At the LDA level, 15R-ZnS (space group R3m) shows a heat of formation of -0.94 eV/atom. Experimentally, ZnS (sphalerite, F-43m) has a formation enthalpy of -1.04 eV/atom (298 K).
At the PBEsol level, HfTiSi3Ge (space group Cm) shows a heat of formation of -0.61 eV/atom.
According to MACE-MPA-0 (machine-learned potential), SnGe2SiO8 (space group Imm2) has a heat of formation of -1.98 eV/atom.
According to PET-OMat-S (machine-learned potential), Ni3Ag3GaBi (space group #25) has a heat of formation of 0.12 eV/atom.
At the MACE-MPA-0 (machine-learned potential) level, La2MgSnO6 (space group #123) shows a heat of formation of -2.81 eV/atom.
At the LAK level, Mn2AlAs (space group #4) (remark: doubtful: it includes the strain energy of another functional's geometry) shows a heat of formation of -0.01 eV/atom.
According to PBE+U, KAlV3O8 (space group #8) has a heat of formation of -2.60 eV/atom.
According to rev-vdW-DF2, ordered Cd0.2Hg0.8S (space group #119) has a heat of formation of -0.32 eV/atom.
At the r²SCAN level, TiCu (space group P63/mmc) (remark: doubtful) shows a heat of formation of 0.31 eV/atom. In the lab, TiCu (P4/nmm) shows a formation enthalpy of -22.25 kJ/mol (calorimetry).
At the PET-OMat-S (machine-learned potential) level, In2B4N3P3 (space group #38) (remark: doubtful: it includes the strain energy of another functional's geometry) shows a heat of formation of 0.13 eV/atom.
At the PBE level, Ce2NiZrO6 (space group #225) (remark: doubtful) shows a heat of formation of -2.54 eV/atom.
According to MACE-MPA-0 (machine-learned potential), PbGeO3 (space group R32) has a heat of formation of -1.34 eV/atom.
At the MS2 level, ordered Ge0.75Sn0.25 (space group #186) (remark: doubtful: it includes the strain energy of another functional's geometry) shows a heat of formation of 0.06 eV/atom.
According to PET-OMat-S (machine-learned potential), CePt2Si2 (space group #129) has a heat of formation of -1.09 eV/atom.
According to WC, PdCuSn2 (space group Pnnm) has a heat of formation of -0.26 eV/atom.
According to PBE+D3, InB6As7 (space group Fmm2) has a heat of formation of 0.50 eV/atom.